ScZrPd6 [P4/mmm] / r2SCAN+SOC / near-Fermi-level density of states (DOS, window half-width ≈ 0.2 eV): 0.260 states/eV per atom
K3HCl2 [P-3m1, no. 164], uniaxially strained by -0.75% along [11-20] / LDA / cell volume per atom: 25.5 Å3/atom
MgHgO2 [R-3m, no. 166], 8 GPa / DD-r2SCANH / calculated E_gap: 3.51 eV
Y6Zn3AlGa2 [Immm] / optB88-vdW / calculated E_gap: 0.00 eV
Heusler FeCo2Ge, uniaxially strained by -0.8% along [111] / MS0 / net magnetization: 1.50 μB per atom; vs measured: unstrained FeCo2Ge (Fm-3m): net moment 1.44 μB/atom
Ba2PtAu [Amm2], at 1.5 GPa / PBEsol / cell volume per atom: 28.9 Å3/atom
MgHgSn2P4 [I-4], -1.6% uniaxial strain along [001] / MACE-MPA-0 (machine-learned potential) / cell volume per atom: 25.5 Å3/atom
TaSi [Pnma, no. 62] / r2SCAN+SOC / near-Fermi-level density of states (DOS, window half-width ≈ 0.2 eV): 0.470 states/eV per atom
CaGa2O4 [P21] / r2SCAN (remark: without LO-TO splitting) / highest-frequency Γ mode without LO–TO splitting: 787 cm-1
TaNbV2O10 [Amm2, no. 38] / r2SCAN / formation energy per atom: -2.63 eV/atom
In2GaAlP4 [I-4, no. 82] / PBEsol / frequency of the highest optical mode at Γ in the computed cell: 427.9 cm-1 / E_mix (ref. In3AlP4 and Ga3AlP4, both I-42m): 2.496 meV/atom
In2S [Cmcm], -4.5% biaxial strain in the (001) plane / vdW-DF-C09 / near-Fermi-level density of states (DOS, window half-width ≈ 0.2 eV): 0.235 states/eV per atom / strain energy: 48.20 meV/atom / mean in-plane normal stress in the tension-positive convention: -7.865 GPa
BaYCa2Pt [P4/mmm] / PET-OMat-S (machine-learned potential) / cell volume per atom: 37.3 Å3/atom
NbRhPtCu [I-4m2, no. 119] / r2SCAN / basal-plane ρλ: 14.27 10⁻¹⁶ Ω m² / ρ0λ along c: 7.987 10⁻¹⁶ Ω m²
Sb3AlN3As [Pm] / r2SCAN (remark: without LO-TO splitting) / highest-frequency Γ mode without LO–TO splitting: 732 cm-1
Sc2AlSiGe [Imm2] / PET-OMat-S (machine-learned potential) / formation energy per atom: -0.67 eV/atom
TaBiO5 [P4/n, no. 85] / r2SCAN+D3(BJ) (remark: without LO-TO splitting) / highest-frequency Γ mode without LO–TO splitting: 800 cm-1
LaPdP [P63/mmc] / vdW-DF3-opt2 (remark: without LO-TO splitting) / highest-frequency Γ mode without LO–TO splitting: 277 cm-1
Y3PTe2 [P-3m1, no. 164] / PET-OMat-S (machine-learned potential) / Hill-averaged shear modulus GH: 33.93 GPa / polycrystalline Young's modulus (Hill): 86.59 GPa / C11: 109.2 GPa / C12: 33.28 GPa / C13: 51.13 GPa / C33: 90.38 GPa
SrCaHf2N4 [P4mm, no. 99], biaxial ε∥ = +1.6%, (001) plane / PBEsol / strain energy: 5.216 meV/atom / mean in-plane normal stress in the tension-positive convention: 3.256 GPa
Ag10InSn [C2/m, no. 12], biaxial ε∥ = +1.5%, (001) plane / PBEsol / mean in-plane normal stress in the tension-positive convention: 0.594 GPa
RbCsAgAu3P2 [Cm, no. 8] / HSE06 / calculated E_gap: 1.44 eV
TiNiSi-type TiPtGe / LDA / formation energy per atom: -0.87 eV/atom
Sr4As2BrI [R-3m, no. 166] / PET-OMat-S (machine-learned potential) / C44: 13.30 GPa / polycrystalline Poisson's ratio ν (Hill average): 0.247 / polycrystalline longitudinal sound velocity: 3.327 km/s / speed of sound (shear waves, polycrystal): 1.929 km/s / elastic-constant Debye temperature TD: 194.2 K